Task: estimate the r2SCAN+U+rVV10 result for orthorhombic CuGeO3 (No. 51).
Answer: formation enthalpy -1.45 eV atom⁻¹

Task: estimate the HSEsol result for Ba3NiTa2O9 (P-3m1).
Answer: μ_spin(Ni) 1.73 Bohr magnetons

Q: What does HSEsol give for B4Re (No. 194)?
A: The bulk modulus B is 344 GPa.

Task: estimate the B3LYP result for BaF4Mg (No. 36) (remark: of the electrons alone, at long wavelengths).
Answer: index of refraction 1.46 and birefringence magnitude 0.0291
When it is measured, the refractive index is 1.467 (at 1060 nm, greatest principal value).

Q: What does PBE give for rock-salt CrN (No. 225) (remark: in the listed cell's axes, as a mean over any domains of the calculated Pmmn structure)?
A: The elastic stiffness coefficient c11 is 538 GPa, the elastic stiffness coefficient c12 is 109 GPa, the elastic stiffness coefficient c13 is 109 GPa, the elastic stiffness coefficient c33 is 538 GPa, the elastic stiffness coefficient c44 is 123 GPa and the elastic stiffness coefficient c66 is 123 GPa.
In experiments on CrN (Fm-3m), the C11 is 540 GPa (film, X-ray diffraction strain analysis of a polycrystalline coating).

Q: What does revPBE give for BaF4Mn (No. 36)?
A: The calculated direct gap E_g^dir is 3.03 eV.

Q: What does HSEsol give for 1T-Se2V?
A: The volume per atom is 20.6 Å³ per atom.

Task: estimate the LC-ωPBE result for stibnite S3Sb2 (No. 62) (lattice parameters and atomic positions from r2SCAN+rVV10).
Answer: calculated band-gap energy 5.90 eV
In the lab, it shows a band gap of 1.7 eV (antimonite).

Task: estimate the BLYP result for beta-NaFeO2-type InLiS2.
Answer: cell parameter a 7.099 Å, unit-cell parameter b 8.269 Å and c-axis lattice parameter 6.698 Å
When InLiS2 (Pna21) is measured, a = 6.887, b = 8.05, c = 6.474 Å (diffraction, on the paper's own axes).

Q: What does LDA give for L21 Ni2SnV?
A: The net magnetic moment μ is 0.00 μB/atom.

Task: estimate the r2SCAN0 result for wurtz-stannite AgCd2GaS4.
Answer: volume per atom 23.3 Å³ per atom
Experimentally, it has a volume of 23.30 Å³/atom (293 K, diffraction).

Task: estimate the rev-vdW-DF2 result for GaHfPd2 (No. 225).
Answer: net magnetic moment μ 0.00 μB/atom

Q: What does r2SCAN give for AlH3 (No. 167)?
A: The calculated band-gap energy is 2.94 eV.
In experiments on AlH3 (R-3c), the optical gap is 3.72 eV (powder, UV-vis diffuse reflectance absorption edge).

Task: estimate the LDA result for ISbSe (No. 62) (remark: without LO-TO splitting).
Answer: maximum zone-center phonon frequency (no LO-TO splitting) 208 cm-1
As measured, ISbSe (Pnma) has a highest zone-centre phonon of 207 cm⁻¹ (film, Raman).

Task: estimate the PBE0 result for Au3Tm (No. 59).
Answer: cell parameter a 4.977 Å, unit-cell parameter b 6.090 Å and c-axis lattice parameter 5.083 Å
Measurements on Au3Tm (Pmmn) find a = 5.068, b = 6.03, c = 4.93 Å (diffraction, on the paper's own axes).

Q: What does revTPSS give for P2Se5 (No. 14)?
A: The calculated direct gap E_g^dir is 1.36 eV.

Q: What does r2SCAN+D3 give for 1:2 ordered perovskite Ba3MgO9Ta2?
A: The clamped-ion dielectric permittivity ε(∞) is 4.26.

Q: What does SCAN give for cubic O3Y2?
A: The formation enthalpy is -3.91 eV atom⁻¹.
As measured, O3Y2 (Ia-3) has a formation enthalpy of -455.4 kcal/mol, or -3.95 eV/atom (cubic, 298 K).

Task: estimate the HSE06+D3 result for rhombohedral BiFeO3.
Answer: isotropic shear modulus 47.8 GPa, effective isotropic Young modulus Y 126 GPa, isotropic transverse contraction ratio 0.324, elastic stiffness coefficient c11 245 GPa, elastic stiffness coefficient c12 131 GPa and elastic stiffness coefficient c13 53.1 GPa
When BiFeO3 (R3c) is measured, the C11 is 215 GPa (by acoustic pump-probe spectroscopy, on a single crystal).

Task: estimate the PBE+D3 result for Ni3Si (No. 221).
Answer: bulk modulus B 236 GPa

Task: estimate the LDA result for Be2SiO4 (R-3).
Answer: formation enthalpy -3.12 eV atom⁻¹
As measured, Be2SiO4 (R-3) has a formation enthalpy of -2149.3 kJ/mol (phenacite, 298 K).

Q: What does optB86b-vdW give for cubic O3Sc2?
A: The cell parameter a is 9.833 Å.
Measurements on O3Sc2 (Ia-3) find a = 9.845 Å (cubic).

Q: What does rev-vdW-DF2 give for orthorhombic CKN (No. 59)?
A: The formation enthalpy is -0.34 eV atom⁻¹.
Experiment gives CKN (Fm-3m) a formation enthalpy of -26.9 kcal/mol, or -0.3888 eV/atom (298 K).

Q: What does PBE give for CdEuGeS4 (No. 40) (remark: in its own antiferromagnetic order)?
A: The net magnetic moment μ is 0.00 μB/atom.